Computed values

## Sc₆Ga₂O (Fm3̄m)
MACE-MPA-0 (machine-learned potential) results
remark: without LO-TO splitting
highest optical phonon frequency at Γ: 408 cm^-1

## ZrSi (P2₁/m)
r²SCAN results
near-Fermi-level density of states (DOS, window half-width ≈ 0.4 eV): 0.321 states/eV per atom

## Pb₃Zn₂Te₅ (R3m)
rVV10 results
softest optical mode frequency at q = 0 (negative if unstable): 15.83 cm^-1

## SrPt₂B₂C (I4/mmm)
PBEsol results
near-Fermi-level density of states (DOS, window half-width ≈ 0.2 eV): 0.145 states/eV per atom
modulus of rigidity (Hill average): 78.39 GPa
VRH-averaged elastic modulus E: 206.1 GPa
C11: 261.1 GPa
C12: 161.2 GPa
C13: 126.4 GPa

## ordered Ba₀.₅Sr₁.₅N₂Cl (P1)
PBEsol results
formation energy from the elements: -1.30 eV per atom

## ordered SrS₀.₂₅Se₀.₇₅ (P4/mmm)
BLYP results
softest optical mode frequency at q = 0 (negative if unstable): 50.57 cm^-1

## Cs₄HFBr₂ (P2/m)
r²SCAN+D3(BJ) results
ε∞ (isotropic average): 2.562
mean long-wavelength refractive index: 1.601

## Ga2TeSe (P-6m2), -2.4% uniaxial strain along [11-20]
rVV10 results
calculated bandgap: 0.00 eV
measured: GaTe0.5Se0.5 (alloy, monoclinic, C2/m): band gap = 1.8 eV (nanostructure, photoluminescence)

## brownmillerite Sr₂In₂O₅, +2% uniaxial strain along [001], other dimensions held
PBEsol results
remark: doubtful
ε∞ (isotropic average): 4.349
mean long-wavelength refractive index: 2.085

## MgZr₃As (Pm3̄m)
MS2 results
remark: doubtful: it includes the strain energy of another functional's geometry
formation energy from the elements: -0.10 eV per atom

## tungstenite (WS₂) (P6₃/mmc)
rev-vdW-DF2 results
calculated minimum direct energy gap: 1.808 eV
measured: smallest direct gap = 1.97 eV (roughly, as the A exciton's energy, at an unstated temperature, by spectroscopic ellipsometry, on exfoliated multilayer flakes)

## ordered Al₀.₅In₀.₅GaS₂Se (P1), +0.8% uniaxial strain along [010]
r²SCAN results
mean atomic volume: 24.2 Å3/atom

## SnHfO₃ (R3m)
r²SCAN results
cell length a: 5.868 Å
lattice constant c: 7.231 Å
density: 7.975 g/cm³
average nearest-neighbour interatomic distance: 2.058 Å
shortest Sn–neighbor distance in the first coordination shell: 2.212 Å
distance from Sn to its farthest first-shell neighbor: 2.212 Å

## Sr₈RuIr₃ (Pm3̄m), -1% uniaxial strain along [111]
SevenNet-0 (machine-learned potential) results
mean atomic volume: 32.7 Å3/atom

## α-ZnCl₂
HSE12 results
calculated minimum direct energy gap: 6.097 eV

## Cu₆SnSb (Fm3̄m), on the lattice of Rh6SnSb
HSE06 results
calculated bandgap: 0.00 eV

## Ca₃Al₄Zn₂ (P6̄2m)
r²SCAN results
room-temperature resistivity: 24.4 μΩ·cm

## Na₂SnF₆ (P3̄1m), on the lattice of Na2TiF6
HSE06+BSE results
binding energy of the lowest Q = 0 exciton: 2.738 eV
first bright exciton energy EX: 5.617 eV
n(589 nm) with excitonic effects: 1.475

## RbHgInF₆ (P312)
HISS+SOC results
remark: doubtful
mh* (harmonic average over directions): 7.263 mₑ

## Nb (Fddd), at 3 GPa
MEAM (force field) results
remark: doubtful: it relaxed to a cell whose proportions differ from the given one's by over 8%; without LO-TO splitting
highest optical phonon frequency at Γ: 106 cm^-1

## Sn2TiO4 (P-3m1)
BEEF-vdW results
mh* (harmonic average over directions): 1.853 mₑ

## MgCuP (P4/nmm)
HSE06 results
calculated minimum direct energy gap: 1.279 eV
mh* (harmonic average over directions): 0.202 mₑ

## MoOBr₂I₂ (C2/m)
rVV10 results
formation energy from the elements: -1.05 eV per atom

## InGa3PAs3 (P3m1)
r²SCAN+SOC results
mean atomic volume: 23.5 Å3/atom

## ordered CsSbS₀.₅Se₁.₅ (P1)
DD-PBE0 results
calculated bandgap: 2.86 eV

## ZnO, +3% shear strain between [1-100] and [11-20]
Tersoff (force field) results
remark: without LO-TO splitting
highest optical phonon frequency at Γ: 687 cm^-1
measured: ZnO (P63mc): highest zone-centre phonon = 552 cm⁻¹ (the silent B1 mode, at 10 K, by inelastic neutron scattering, on a single crystal)

## Ba₂AgAs (R3̄m), on the lattice of Ba2AgP
HSE06 results
calculated bandgap: 1.03 eV

## Rb₄H₄TeS₃ (P1), on the lattice of K4H4TeS3
PBEsol results
remark: doubtful
low-frequency dielectric constant: 7.2

## Li3CrMo2O6 (C2/m)
vdW-DF-cx results
remark: not the ground state; doubtful
mean atomic volume: 8.9 Å3/atom

## BaSrRhGe (R3m)
PET-MAD-S 1.6 (machine-learned potential) results
bulk modulus B: 23 GPa

## Ti2Nb4CN5 (P3m1)
PBEsol+DMFT results
largest screened d-shell local moment in the paramagnetic phase: 0.223 μB
maximum equal-time d-shell moment: 1.631 μB
m*/m_band: 1.212

## V2O5 (Cc)
r²SCAN results
mean atomic volume: 17.3 Å3/atom
measured: V2O5 (Pmmn): volume = 12.80 Å³/atom (292 K, diffraction)